{"formula": "Ti₂TaNbMo₂Si₁₂", "sg": "C2, no. 5", "xc": "DFT (PBEsol)", "calculated bandgap [eV]": 0.00}
{"formula": "B1 SrS", "xc": "rSCAN", "calculated bandgap [eV]": 2.95, "experiment": "band gap = 4.3 eV (face-centred cubic)"}
{"formula": "wurtzite AlN", "sg": "P6₃mc, no. 186", "case": "(101̄0) surface plane, 8.1 Å slab", "xc": "TPSS", "calculated bandgap [eV]": 2.71, "experiment": "bulk AlN (P63mc): band gap = 5.9 eV"}
{"formula": "InAlNSb", "sg": "P3m1, no. 156", "case": "(112̄0) surface plane, 5.9 Å slab", "xc": "r2SCAN+SOC", "remark": "doubtful: so small a gap may close between the k-points", "calculated bandgap [eV]": 0.06}
{"formula": "Na₂PdAs₂", "sg": "Cmcm, no. 63", "xc": "HSE06 hybrid DFT", "calculated bandgap [eV]": 1.00}
{"formula": "FeCl₃", "sg": "P312, no. 149", "case": "two-dimensional (2D) nanosheet, 2 monolayers", "xc": "DFT (PBEsol)", "calculated bandgap [eV]": 0.32}
{"formula": "lonsdaleite (C)", "sg": "P63/mmc", "case": "(0001) surface, 6.2 Å film, hydrogen-capped", "xc": "HSE06@PBE", "calculated bandgap [eV]": 3.36, "experiment": "C (diamond, Fd-3m): band gap = 5.45 eV (undoped)"}
{"formula": "Mo", "sg": "Im-3m", "case": "(111) surface, 12.8 Å film", "xc": "DFT (PBEsol)", "calculated bandgap [eV]": 0.00, "experiment": "bulk Mo (Im-3m): band gap = 0 eV (a metal, no gap)"}
{"formula": "MoSe₂", "case": "two-dimensional (2D) nanosheet", "xc": "DFT (PBE)", "calculated bandgap [eV]": 1.44}
{"formula": "TiSiO₄", "sg": "Cmmm, no. 65", "case": "(100) surface plane, 6.2 Å slab", "xc": "DFT (PBEsol)", "calculated bandgap [eV]": 3.19}
{"formula": "YAlO₃ perovskite", "xc": "DFT-LDA", "calculated bandgap [eV]": 5.63}
{"formula": "Mg₃ZnCd₂Te₆", "sg": "P31m, no. 157", "xc": "RPBE+D3", "calculated bandgap [eV]": 1.47}